Calculated properties

compound & symmetry & system & theory & remark & result & lab value \\
\hline
tetragonal InAl2PAs2 & I-4m2 & (001) in-plane biaxial strain of +1.5% & PET-OMat-S (machine-learned potential) & - & mean lattice thermal conductivity at 300 K 17.86 W/(m K); lattice thermal conductivity across the c axis at 300 K 21.07 W/(m K); mean lattice thermal conductivity at 300 K with a single isotope of each element 17.89 W/(m K) & - \\
spinel MgRh2O4 & Fd-3m & - & PET-MAD-S 1.6 (machine-learned potential) & - & mean lattice thermal conductivity at 300 K 52.44 W/(m K); mean lattice thermal conductivity at 300 K with a single isotope of each element 52.74 W/(m K) & - \\
rock-salt PbSe & - & - & GGA-PBEsol & - & mean lattice thermal conductivity at 300 K 1.994 W/(m K); mean lattice thermal conductivity at 300 K with a single isotope of each element 2.004 W/(m K) & thermal conductivity = 1.7 W/(m K) (cubic, single crystal, 300 K) \\
alpha-AlF3 & - & (0001) in-plane biaxial strain of +3% & GGA-PBEsol & doubtful & mean lattice thermal conductivity at 300 K 15.10 W/(m K); lattice thermal conductivity across the c axis at 300 K 14.64 W/(m K); lattice thermal conductivity along the c axis at 300 K 16.01 W/(m K); mean lattice thermal conductivity at 300 K with a single isotope of each element 15.10 W/(m K) & AlF3 (phase not stated): thermal conductivity = 0.31 W/(m K) (cross-plane, 0.194-0.544 um film on sapphire) \\
rock-salt MgS & Fm-3m & - & PET-OMat-S (machine-learned potential) & - & mean lattice thermal conductivity at 300 K 15.01 W/(m K); mean lattice thermal conductivity at 300 K with a single isotope of each element 15.65 W/(m K) & - \\
cubic Be4Te3S & P-43m & - & GGA-PBEsol & - & mean lattice thermal conductivity at 300 K 36.17 W/(m K); mean lattice thermal conductivity at 300 K with a single isotope of each element 43.41 W/(m K) & - \\
GaP & - & (001) in-plane biaxial strain of -0.75% & PET-OMAD-S (machine-learned potential) & - & mean lattice thermal conductivity at 300 K 102.0 W/(m K); lattice thermal conductivity across the c axis at 300 K 100.4 W/(m K); lattice thermal conductivity along the c axis at 300 K 105.1 W/(m K); mean lattice thermal conductivity at 300 K with a single isotope of each element 114.0 W/(m K) & unstrained GaP (F-43m): thermal conductivity = 75 W/(m K) (300 K), thermal conductivity = 100 W/(m K) (300 K), thermal conductivity = 77 W/(m K) (300 K, handbook value) \\
zinc-blende CdTe & F-43m & - & GGA-PBEsol & - & mean lattice thermal conductivity at 300 K 6.376 W/(m K); mean lattice thermal conductivity at 300 K with a single isotope of each element 6.539 W/(m K) & thermal conductivity = 7.5 W/(m K) (300 K) \\
double perovskite Ba2MgWO6 & - & under 10 GPa & PET-OMat-S (machine-learned potential) & - & mean lattice thermal conductivity at 300 K 10.83 W/(m K); mean lattice thermal conductivity at 300 K with a single isotope of each element 11.02 W/(m K) & - \\
cubic AlIn3P4 & P-43m & - & PET-OMat-S (machine-learned potential) & - & mean lattice thermal conductivity at 300 K 32.55 W/(m K); mean lattice thermal conductivity at 300 K with a single isotope of each element 32.77 W/(m K) & - \\
rock-salt SrTe & - & (001) in-plane biaxial strain of -0.8% & PET-OMat-S (machine-learned potential) & - & mean lattice thermal conductivity at 300 K 8.397 W/(m K); lattice thermal conductivity across the c axis at 300 K 8.778 W/(m K); lattice thermal conductivity along the c axis at 300 K 7.634 W/(m K); mean lattice thermal conductivity at 300 K with a single isotope of each element 8.654 W/(m K) & - \\
antifluorite Li2O & - & - & PET-MAD-S 1.6+D3(BJ) (machine-learned potential) & - & mean lattice thermal conductivity at 300 K 33.57 W/(m K); mean lattice thermal conductivity at 300 K with a single isotope of each element 35.67 W/(m K) & - \\
zircon (ZrSiO4) & - & - & GGA-PBEsol & - & mean lattice thermal conductivity at 300 K 20.33 W/(m K); lattice thermal conductivity across the c axis at 300 K 19.21 W/(m K); lattice thermal conductivity along the c axis at 300 K 22.57 W/(m K); mean lattice thermal conductivity at 300 K with a single isotope of each element 20.69 W/(m K) & thermal conductivity = 5.02 W/(m K) (zircon, ceramic, 298 K), thermal conductivity = 0.0401 W/(cm K), or 4.01 W/(m K) (zircon, single crystal, in the basal plane, 318.7 K, natural crystal with some impurity), thermal conductivity = 4.05 W/(m K) (zircon, single crystal, along c, 311 K, natural mineral, high vacuum apparatus) \\
cubic C & Fd-3m & under 5 GPa & GGA-PBEsol & - & mean lattice thermal conductivity at 300 K 2461 W/(m K); mean lattice thermal conductivity at 300 K with a single isotope of each element 3376 W/(m K) & C (diamond, Fd-3m) at ambient pressure: thermal conductivity = 2000 W/(m K) \\
moissanite-6H (SiC) & - & (11-20) in-plane biaxial strain of +2.4% & PET-OMAD-S+D3(BJ) (machine-learned potential) & - & mean lattice thermal conductivity at 300 K 317.9 W/(m K); lattice thermal conductivity across the c axis at 300 K 360.9 W/(m K); lattice thermal conductivity along the c axis at 300 K 231.8 W/(m K); mean lattice thermal conductivity at 300 K with a single isotope of each element 354.5 W/(m K) & unstrained SiC (6H, P63mc): thermal conductivity = 5 W/(cm K) (300 K), thermal conductivity = 4.9 W/(cm K) (in the basal plane, 298 K), thermal conductivity = 273 W/(m K) (single crystal, along c, 300 K, semi-insulating) \\
NaCl-type CaS & - & (111) in-plane biaxial strain of +0.8% & PET-OMat-S (machine-learned potential) & - & mean lattice thermal conductivity at 300 K 20.68 W/(m K); lattice thermal conductivity across the c axis at 300 K 20.71 W/(m K); lattice thermal conductivity along the c axis at 300 K 20.62 W/(m K); mean lattice thermal conductivity at 300 K with a single isotope of each element 22.02 W/(m K) & - \\
half-Heusler LiMgP & F-43m & - & PET-OMat-S (machine-learned potential) & - & mean lattice thermal conductivity at 300 K 9.320 W/(m K); mean lattice thermal conductivity at 300 K with a single isotope of each element 9.611 W/(m K) & - \\
fluorite-type SrCl2 & Fm-3m & - & PET-OMat-S (machine-learned potential) & - & mean lattice thermal conductivity at 300 K 1.954 W/(m K); mean lattice thermal conductivity at 300 K with a single isotope of each element 1.964 W/(m K) & thermal conductivity = 2.2074 W/(m K) (ceramic, 299.01 K, hot pressed with 3 vol% TiO2, corrected for TiO2 and radiation, radial heat flow) \\
InP & - & under 1.5 GPa & PET-MAD-S 1.6+D3(BJ) (machine-learned potential) & - & mean lattice thermal conductivity at 300 K 66.58 W/(m K); mean lattice thermal conductivity at 300 K with a single isotope of each element 67.29 W/(m K) & InP (F-43m): thermal conductivity = 0.68 W/(cm K) (300 K, n-type) \\
2H-AgAlO2 & - & under 4 GPa & PET-OMat-S (machine-learned potential) & - & mean lattice thermal conductivity at 300 K 42.42 W/(m K); lattice thermal conductivity across the c axis at 300 K 45.45 W/(m K); lattice thermal conductivity along the c axis at 300 K 36.34 W/(m K); mean lattice thermal conductivity at 300 K with a single isotope of each element 43.04 W/(m K) & - \\
MgZnTe2 & P-4m2 & - & PET-OMAD-S (machine-learned potential) & - & mean lattice thermal conductivity at 300 K 10.65 W/(m K); lattice thermal conductivity across the c axis at 300 K 11.42 W/(m K); lattice thermal conductivity along the c axis at 300 K 9.118 W/(m K); mean lattice thermal conductivity at 300 K with a single isotope of each element 11.01 W/(m K) & - \\
AlN & - & - & PET-MAD-S 1.6+D3(BJ) (machine-learned potential) & - & mean lattice thermal conductivity at 300 K 281.3 W/(m K); lattice thermal conductivity across the c axis at 300 K 283.9 W/(m K); lattice thermal conductivity along the c axis at 300 K 275.9 W/(m K); mean lattice thermal conductivity at 300 K with a single isotope of each element 281.6 W/(m K) & thermal conductivity = 285 W/(m K) (300 K), thermal conductivity = 170 W/(m K) (manufacturer's data), thermal conductivity = 180 W/(m K) (substrate ceramic) \\
sphalerite (ZnS) & - & under 3 GPa & PET-OMAD-S+D3(BJ) (machine-learned potential) & - & mean lattice thermal conductivity at 300 K 44.07 W/(m K); mean lattice thermal conductivity at 300 K with a single isotope of each element 51.92 W/(m K) & ZnS (cubic, F-43m) at ambient pressure: thermal conductivity = 0.27 W/(cm K) (300 K) \\
NaCl-type BaS & - & - & PET-OMat-S+D3(BJ) (machine-learned potential) & - & mean lattice thermal conductivity at 300 K 7.287 W/(m K); mean lattice thermal conductivity at 300 K with a single isotope of each element 7.333 W/(m K) & - \\
tetragonal ScInN2 & P-4m2 & ε_[001] = +2.4%, uniaxial & PET-MAD-S 1.6 (machine-learned potential) & - & mean lattice thermal conductivity at 300 K 62.91 W/(m K); lattice thermal conductivity across the c axis at 300 K 71.76 W/(m K); lattice thermal conductivity along the c axis at 300 K 45.22 W/(m K); mean lattice thermal conductivity at 300 K with a single isotope of each element 63.22 W/(m K) & - \\
half-Heusler HfNiSn & F-43m & at 8 GPa & PET-OMAD-S (machine-learned potential) & - & mean lattice thermal conductivity at 300 K 19.99 W/(m K); mean lattice thermal conductivity at 300 K with a single isotope of each element 20.45 W/(m K) & HfNiSn (half-Heusler, F-43m) at ambient pressure: thermal conductivity = 6.7 W/(m K) (298 K) \\
trigonal ScGaN2 & P3m1 & - & PET-OMat-S+D3(BJ) (machine-learned potential) & - & mean lattice thermal conductivity at 300 K 47.77 W/(m K); lattice thermal conductivity across the c axis at 300 K 52.97 W/(m K); lattice thermal conductivity along the c axis at 300 K 37.38 W/(m K); mean lattice thermal conductivity at 300 K with a single isotope of each element 49.27 W/(m K) & - \\
trigonal CaCd2P2 & P-3m1 & - & PET-OMat-S (machine-learned potential) & - & mean lattice thermal conductivity at 300 K 2.553 W/(m K); lattice thermal conductivity across the c axis at 300 K 2.726 W/(m K); lattice thermal conductivity along the c axis at 300 K 2.209 W/(m K); mean lattice thermal conductivity at 300 K with a single isotope of each element 2.585 W/(m K) & - \\
cubic B4SbP3 & P-43m & - & GGA-PBEsol & - & mean lattice thermal conductivity at 300 K 156.3 W/(m K); mean lattice thermal conductivity at 300 K with a single isotope of each element 186.4 W/(m K) & - \\
tetragonal SiO2 & I41/amd & - & PET-MAD-S 1.6 (machine-learned potential) & - & mean lattice thermal conductivity at 300 K 77.92 W/(m K); lattice thermal conductivity across the c axis at 300 K 79.05 W/(m K); lattice thermal conductivity along the c axis at 300 K 75.66 W/(m K); mean lattice thermal conductivity at 300 K with a single isotope of each element 78.82 W/(m K) & SiO2 (amorphous, fused quartz): thermal conductivity = 1.34 W/(m K); SiO2 (α): thermal conductivity = 6.8 W/(m K) (in the basal plane, 300 K), thermal conductivity = 12 W/(m K) (along c, 300 K) \\
cubic Ga3AlP4 & P-43m & - & PET-MAD-S 1.6 (machine-learned potential) & - & mean lattice thermal conductivity at 300 K 51.48 W/(m K); mean lattice thermal conductivity at 300 K with a single isotope of each element 53.27 W/(m K) & - \\
marcasite-type RuP2 & Pnnm & - & PET-MAD-S 1.6 (machine-learned potential) & - & mean lattice thermal conductivity at 300 K 23.20 W/(m K); mean lattice thermal conductivity at 300 K with a single isotope of each element 24.60 W/(m K) & - \\